DFT results

## Li2Ti4Os2Rh3 (I4/mmm)
r²SCAN+rVV10 results
net magnetization: 0.0 μ_B/atom

## triclinic Li<sub>3</sub>O<sub>5</sub>Tc (P1, triclinic)
r²SCAN+rVV10 results
crystal density: 3.72 g/cc
crystal binding energy relative to isolated atoms: 4.73 eV atom⁻¹

## Li2SeO4 (I-42d)
r2SCAN results
E<sub>ST</sub> (hole): 0.94 eV
STH level depth: 2.41 eV

## rhombohedral ClNZr (R-3m, rhombohedral)
DD-RSH-CAM with spin-orbit coupling results
theoretical band gap: 3.4 eV
experimental value: band gap = 2.5 eV

## monoclinic Cu<sub>4</sub>Hf<sub>3</sub>Sn<sub>4</sub>(20-1) (C2/m, monoclinic)
r2SCAN results
remark: on (20−1), nearest to Hf and Sn
r2SCAN NH<sub>3</sub>* dissociation barrier: 1.20 eV
DFT-r2SCAN transition-state energy for bond cleavage in NH<sub>3</sub>: -0.30 eV

## tetragonal HfPd<sub>2</sub> (I4/mmm, tetragonal)
r2SCAN results
crystal density: 12.91 g/cc
formation energy ΔE<sub>cp</sub> relative to the most competing phases: 7 meV atom⁻¹
electronic density of states at the Fermi level N(E<sub>F</sub>): 0.59 per eV per atom

## HO–Si–Si–NH2 dimers at −1% strain
PBE results
strain and steric energy penalty: 0.05 eV per dimer

## tetragonal Ca<sub>4</sub>FGeSb (I4mm, tetragonal)
r2SCAN results
net magnetization: 0.0 μ_B/atom